First-principles data

| Compound | Symmetry | Case | Method | Result | measured |
|---|---|---|---|---|---|
| rock-salt cadmium(II) sulfide | Fm-3m | - | DFT (PBEsol) | cell volume per atom 20 Å³/atom | CdS (F-43m): volume = 24.81 Å³/atom (diffraction) |
| La2Cr2O3Se2 | I4/mmm | on the lattice of La2Cr2O3S2 | LAK | average DOS within approximately ±0.2 eV of the Fermi level 0.219 states/eV per atom; spin polarization around the Fermi energy 98.17 %; largest single-site spin moment (m_max) 3.680 Bohr magnetons | - |
| Fe2C | I4/mcm | - | DFT (PBEsol) | calculated band-gap energy 0.0 eV | - |
| Cu2CaSiS3Se | Cm | - | r2SCAN meta-GGA | ΔH_f -1.0 eV/atom | - |